LiRhCuGe (Pnma, #62) / DFT (r2SCAN) / atomic volume 12.6 Å^3/atom
ZnSi3As2 (I-4m2, #119) / r²SCAN+D4 / atomic volume 20.8 Å^3/atom
CaN2 (Immm, #71) / DFT (r2SCAN) / atomic volume 13.8 Å^3/atom
Na21Ba5B24 (P4/mmm, #123) / DFT (r2SCAN) / atomic volume 23.1 Å^3/atom
Pb2HoSbO6 (R-3, #148), without spin polarization / DFT (r2SCAN) / atomic volume 14.3 Å^3/atom
Li2PbSn2 (I4mm, #107) / DFT (r2SCAN) / atomic volume 22.8 Å^3/atom
LiAlC (F-43m, #216) / DFT (r2SCAN) / atomic volume 9.8 Å^3/atom
L10 FeNi (P4/mmm) / DFT (r2SCAN) / atomic volume 11.2 Å^3/atom [measured: volume 11.49 Å³/atom (diffraction)]
LaReN2 (P4/mmm, #123) / DFT (r2SCAN) / atomic volume 14.2 Å^3/atom
Ta2BSe2 (P-3m1, #164) / optB86b-vdW / atomic volume 17.9 Å^3/atom
ordered Na0.5Li0.5AgTe (Pmn2_1, #31) / r²SCAN+rVV10 / atomic volume 23.5 Å^3/atom
CaHg3 (Pm-3m, #221) / DFT (r2SCAN) / atomic volume 25.0 Å^3/atom
Bi3SICl2 (C2/m, #12) / r²SCAN+rVV10 / atomic volume 32.8 Å^3/atom
CaPdIn4 (Cmcm, #63), without spin polarization / r²SCAN+rVV10 / atomic volume 23.2 Å^3/atom
Cr2S3 (R-3c, #167) / DFT (r2SCAN) / atomic volume 17.1 Å^3/atom
RaTe2O5 (P212121) / DFT (r2SCAN) / atomic volume 18.8 Å^3/atom
TaRh2Ir (P4/mmm, #123) / DFT (r2SCAN) / atomic volume 14.6 Å^3/atom
KAg2As (Pmmn, #59) / DFT (r2SCAN) / atomic volume 25.6 Å^3/atom
SrZnSbF (P4/nmm, #129) / r²SCAN+rVV10 / atomic volume 21.4 Å^3/atom
LaMgPb (I4/mmm) / r²SCAN+rVV10 / atomic volume 29.4 Å^3/atom
Rb2TlPb3F9 (P31m, #157) / DFT (r2SCAN) / atomic volume 19.5 Å^3/atom
rhombohedral perovskite LaCuO3 / DFT-PBEsol / atomic volume 11.3 Å^3/atom [measured: volume 11.54 Å³/atom (diffraction)]
L12-ordered CuAu3 / DFT (r2SCAN) / atomic volume 16.2 Å^3/atom [measured: volume 15.76 Å³/atom (diffraction)]
Li3In (Fm-3m) / DFT (r2SCAN) / atomic volume 18.4 Å^3/atom